Computed values

According to PBEsol, LiBO2 [P21/c] (at 4 GPa) (remark: doubtful) has a hole mass (harmonic mean over directions) of 1.977 m_e.

At the PBE level, YLuSe2F2 [R-3m] (-1.6% biaxial strain in the (0001) plane) shows a lattice constant a of 3.973 Å, a lattice constant c of 26.94 Å, a density of 6.221 g/cm³, a mean distance to the nearest neighbour of 2.560 Å, a shortest distance from F to its first shell of neighbours of 2.330 Å and a longest distance from F to its first shell of neighbours of 2.434 Å.

According to PBEsol, tetragonal Fe5Pt3Ni2 [P4/mmm] ((100) plane strained biaxially by -1.5%) has a volume of 12 Å³ per atom.

According to r2SCAN+D4, InGa4AlAs6 [R3] has a mean electron mass of 0.07 electron masses.

According to r²SCAN, orthorhombic TaNbO5 [Pmc2_1] ((001) plane strained biaxially by -0.75%) has an energy relative to the unstrained cell of 1.087 meV/atom and a mean in-plane stress, positive in tension of -0.631 GPa.

At the PBEsol level, a two-dimensional crystal of ReMoO6 shows a calculated band gap of 0.0 eV.

According to TPSS, rhombohedral Ag2TaNbO6 [R3] has a mean electron mass of 0.59 electron masses.

According to PBEsol, tetragonal CoNi2Sn6 [I4/mmm] has a volume of 20 Å³ per atom.

At the PBE level, ThCr2Si2-type LaCo2P2 [I4/mmm] shows a density of states within about 0.2 eV of the Fermi level of 0.689 states/eV per atom, a spin polarisation near the Fermi level of 41.59 % and a largest spin moment on one atom of 0.427 μB. In experiments on it, the ordered moment is 0.4 μB (tetragonal, for Co).

According to revPBE+D3(BJ), a two-dimensional crystal of indium monosulfide (+1.5% equibiaxial in-plane strain) has an energy relative to the unstrained cell of 3.352 meV/atom and a mean in-plane stress, positive in tension of 1.074 N/m.

According to PBE, GeHf5N8 [R-3m] has a volume of 13 Å³ per atom.

According to PET-MAD-S 1.6 (machine-learned potential), trigonal ordered W0.25Mo0.75N [P-3m1] has a lowest optical phonon at the zone centre (negative if imaginary) of 96.32 cm⁻¹.

According to SevenNet-l3i5 (machine-learned potential), tetragonal Mn6ZnGeC2 [P4/mmm] (+1% uniaxial strain parallel to [001]) has a volume of 11 Å³ per atom.

According to SevenNet-l3i5 (machine-learned potential), cubic TiGe2TaO6 [Fm-3m] has a lowest optical phonon at the zone centre (negative if imaginary) of -201.8 cm⁻¹.

According to PBEsol, trigonal ordered In0.25Al0.75N [P3m1] (at 6 GPa) (remark: without LO-TO splitting) has a top optical phonon of 836 cm⁻¹.

According to PBEsol, a two-dimensional crystal of ordered MoS0.5Se1.5 (+0.8% uniaxial strain along the shortest lattice vector) has a calculated smallest direct gap of 1.580 eV.

At the LDA level, Hg6S2Se3Te [P3m1] (+2% biaxial strain in the (0001) plane) shows a calculated band gap of 0.0 eV.

At the PBE level, monoclinic Fe4PtNi5 [P2/m] ((100) plane strained biaxially by -4.5%) shows a net moment of 1.4 μB per atom.

At the GFN1-xTB (tight binding) level, PtS2 [P-3m1] (+3% uniaxial strain along [1-100]) shows a lowest optical phonon at the zone centre (negative if imaginary) of 188.3 cm⁻¹.

According to PET-OMat-S (machine-learned potential), Sc3Al2InN6 [P31m] has a shear modulus (Hill average) of 61.31 GPa, a Young's modulus (Hill average) of 161.3 GPa, an elastic constant C11 of 246.0 GPa, an elastic constant C12 of 114.8 GPa, an elastic constant C13 of 111.6 GPa and an elastic constant C33 of 168.5 GPa.

According to PBE, a sheet of Mn2VSbTe5 (remark: doubtful) has a work function of 4.9 eV.

At the PBEsol level, cubic silver(I) oxide (+0.75% uniaxial strain parallel to [110]) shows a volume of 17 Å³ per atom. In the lab, unstrained Ag2O (Pn-3m) shows a volume of 17.50 Å³/atom (diffraction).

At the r2SCAN+SOC level, trigonal In2AlAsSb2 [P3m1] ((0001) plane strained biaxially by -0.8%) (remark: doubtful) shows a density of states within about 0.2 eV of the Fermi level of 0.022 states/eV per atom.

According to PET-MAD-S 1.6+D3(BJ) (machine-learned potential), monoclinic Ga4PAs2Sb [Cm] has a lowest optical phonon at the zone centre (negative if imaginary) of 57.93 cm⁻¹.